## CuCoMg2N2 [Pmmm, No. 47]
DFT (PBEsol) results
density of states within about 0.4 eV of the Fermi level: 0.414 states/eV per atom
largest spin moment on one atom: 0.806 μB

## Al10Cu2MoW3 [P4/mmm, No. 123], under biaxial strain of +0.5% in the (001) plane
DFT (r2SCAN) results
strain normal to the (001) plane: -0.220 %

## V2FeS4 [C2/m, No. 12]
DFT (PBEsol) results
formation energy: -0.97 eV per atom

## TiRhCoPb [R3m]
DFT (PBEsol) results
magnetic moment: 0.00 μB per atom

## Ba2CuO2ClBr [I4mm]
PBEsol+DMFT results
largest lasting moment of a d shell in the paramagnet: 0.833 μB
largest instantaneous moment of a d shell: 0.931 μB

## Hf2TiS4Se2 [Cm], +1% biaxial strain in the (001) plane, other dimensions held
rev-vdW-DF2 results
energy relative to the unstrained cell: 1.919 meV/atom
mean in-plane stress, positive in tension: 1.541 GPa

## TaLaMg2O6 [R-3, No. 148], at 5 GPa
DFT (r2SCAN) results
change in volume: -2.866 %

## Ti2Tl3 [Fdd2], +2.4% shear strain between [001] and [010]
SevenNet-l3i5 (machine-learned potential) results
energy relative to the unstrained cell: 0.605 meV/atom
shear stress: 0.367 GPa

## AlFe2Sc2 [Immm, No. 71]
PET-OMat-S (machine-learned potential) results
volume: 16.2 Å³ per atom

## Cr2OSBr2 [Pmmn], at 1.5 GPa
r²SCAN+rVV10 results
lattice constant a: 3.363 Å
lattice constant b: 4.430 Å
lattice constant c: 15.53 Å
density: 4.475 g/cm³
mean distance to the nearest neighbour: 2.272 Å
shortest distance from Cr to its first shell of neighbours: 2.090 Å

## AlSiSb [P3m1, No. 156], under biaxial strain of -3% in the (11-20) plane
M06-2X results
computed smallest direct gap: 2.283 eV

## C3H9ClSi [P21/m, No. 11]
HSE06+D3 results
lattice constant a: 6.264 Å
lattice constant b: 7.637 Å
lattice constant c: 6.551 Å
density: 1.152 g/cm³
mean distance to the nearest neighbour: 1.218 Å
β of the conventional cell: 91.59 °
experimental value: a = 6.292, b = 7.735, c = 6.745 Å (single crystal, 157 K, single-crystal X-ray diffraction, on the paper's own axes)